Calculated properties

Sr2LuNbO6 [P21/c]
functional: an optimally tuned hybrid (PBE-based, with a spin-orbit correction)
theoretical band gap indirectness (E_dir − Eg) from the optimally tuned hybrid: 0.00 eV

UAs (uranium arsenide) [P6_3/mmc]
functional: PBE
average volume per atom: 25 Å³/atom
measured: UAs (Fm-3m): volume = 23.96 Å³/atom (diffraction)

SrCoSi2O6 [C2/c]
functional: PBEsol
magnetic moment: 0.0 μB per atom

La3Rh5B3 [Pmm2]
functional: r2SCAN
average volume per atom: 17 Å³/atom

Cu2ZnCl4 [I-4]
functional: HSE06
theoretical Eg^dir: 3.18 eV

TiFeCoGe [P4/nmm], spin-restricted
functional: r2SCAN
theoretical E_gap: 0.0 eV

LuCuGe [P6_3mc]
functional: r2SCAN
G-modulus: 69 GPa
Young's modulus of elasticity: 169 GPa

Sc2Ni3Be14 [R-3m]
functional: PBE
formation enthalpy: -0.3 eV/atom

Sr4As4O5Se5 [C2]
functional: r2SCAN
ρ: 4.58 g/cm3
signed distance to the hull of all other phases (positive above): 31 meV per atom
cohesive energy: 4.23 eV/atom

Sc2NbVC4 [Pmmn]
functional: r2SCAN
magnetic moment: 0.0 μB per atom

Sr11Cu2S7 [R3m]
functional: r2SCAN
average volume per atom: 31 Å³/atom

Rb3NaBe2F8 [P-3m1]
functional: PBE
average volume per atom: 16 Å³/atom
measured: volume = 15.75 Å³/atom (diffraction)